First-principles data

Crystal, Symmetry, Case, Functional, Remark, Result, experimental value
TaMo6(0001), "R-3m, no. 166", t_film = 6.4 Å, PET-MAD-S 1.6 (machine-learned potential), -, surface energy 3.36 J/m2, -
NbPd14Al, "P4/mmm, no. 123", "neutral interstitial oxygen (O(i)), 32-atom supercell, referenced to the pure elements", MS0, doubtful: it includes the strain energy of another functional's geometry, formation energy -0.02 eV, -
NbRu3(0001), "P6_3/mmc, no. 194", t_film = 6.5 Å, HSE06, "doubtful: the k-mesh, or the interpolation on it, may be too coarse", work function 4.44 eV, -
TaPd9Sb2, "P4/mmm, no. 123", "zinc dopant on a palladium site (ZnPd) (site 1 of 4), 11.1% Zn doping", PBEsol+SOC, -, density of states within about 0.4 eV of the Fermi level 0.821 states/eV per atom, -
BaSr2AlO4F, I4/mcm, "Zn substituting for Al, 1 in 4", MS0, -, net spin moment of the cell 1.001 μB; largest spin moment on one atom 0.187 μB, -
Hf3Au2CuAl3, P-62m, "(10-10) surface, 5.8 Å film", HSE06, -, density of states within about 0.2 eV of the Fermi level 0.671 states/eV per atom, -
Bi2OS2, "C2/m, no. 12", "two-dimensional crystal, number of layers: 1", HSE06+D3, -, theoretical band gap 2.79 eV, "bulk Bi2OS2 (tetragonal layered, CeOBiS2 type, P4/nmm): band gap = 0.99 eV (powder, diffuse reflectance)"
ZrSnPtSe6, "P3m1, no. 156", "gallium dopant on a platinum site (GaPt), 1-in-4 replacement", rev-vdW-DF2, -, density of states within about 0.4 eV of the Fermi level 0.248 states/eV per atom, -
Sc3FeGa3Sn2(10-10), "P-62m, no. 189", t_film = 6.0 Å, r²SCAN, -, density of states within about 0.2 eV of the Fermi level 0.568 states/eV per atom, -
Sc3Ru3Ge2Si(10-10), "P-62m, no. 189", t_film = 12.0 Å, PBEsol+DMFT, -, largest lasting moment of a d shell in the paramagnet 0.101 μB; largest instantaneous moment of a d shell 1.462 μB; mass enhancement of the quasiparticles 1.085, -
A15 Ti3Pt, -, -, rev-vdW-DF2, -, density of states within about 0.4 eV of the Fermi level 1.251 states/eV per atom, -
Ag2Al, "P4/nmm, no. 129", -, MS0, doubtful, density of states within about 0.4 eV of the Fermi level 0.363 states/eV per atom, -
cubic Laves phase TiCo2, -, -, HSE03, -, density of states within about 0.4 eV of the Fermi level 0.977 states/eV per atom, -
CaMn7O12, "Im-3, no. 204", "neutral oxygen vacancy (VO), supercell of 40 atoms", r²SCAN, not the ground state, density of states within about 0.4 eV of the Fermi level 0.187 states/eV per atom; spin polarisation near the Fermi level 78.04 %; net spin moment of the cell 54 μB; largest spin moment on one atom 3.779 μB, -
CuInGeO4, "Cc, no. 9", "gallium dopant on a germanium site (GaGe), 1-in-4 replacement", HSE06, doubtful: it includes the strain energy of another functional's geometry, substitution energy 0.12 eV, -
PtAuCuIn, I-4m2, "(100) surface, 9.9 Å film", GGA-PBEsol, doubtful, density of states within about 0.2 eV of the Fermi level 0.429 states/eV per atom, -
Sr8BiSb3O2, "Amm2, no. 38", -, MACE-MPA-0 (machine-learned potential), -, shear modulus (Hill average) 25.95 GPa; Young's modulus (Hill average) 64.17 GPa; highest zone-centre vibration of the computed cell 349.2 cm⁻¹; energy of mixing from Sr4Bi2O and Sr4Sb2O in the I4/mmm structure 2.717 meV/atom; Poisson's ratio (Hill average) 0.236; longitudinal speed of sound in a polycrystal 3.892 km/s, -
ZrIrSi, Pnma, -, HISS+SOC, -, density of states within about 0.4 eV of the Fermi level 0.407 states/eV per atom, -
Mg2Ga2S5, "P-3m1, no. 164", "neutral antisite sulfur on the gallium sublattice (SGa), 36-atom supercell, referenced to the pure elements", rVV10, -, formation energy 3.28 eV, -
Ca4ZnO5(100), "I4, no. 79", t_film = 11.0 Å, MS1, -, electron affinity 1.27 eV, -
L12 Fe3Ge, -, -, PBEsol+DMFT, -, largest lasting moment of a d shell in the paramagnet 1.500 μB; largest instantaneous moment of a d shell 2.175 μB, -
YRhAuAg, "Pmmm, no. 47", "neutral antisite silver on the rhodium sublattice (AgRh), 32-atom supercell, referenced to the pure elements", PET-OMat-S (machine-learned potential), -, formation energy 1.17 eV, -
AlIn3P4, "Cmce, no. 64", -, HSE06, -, density of states within about 0.4 eV of the Fermi level 0.185 states/eV per atom, -
Mn3Fe6Co2Ni4, "P-1, no. 2", -, r²SCAN, doubtful, volume 11.9 Å³/atom, -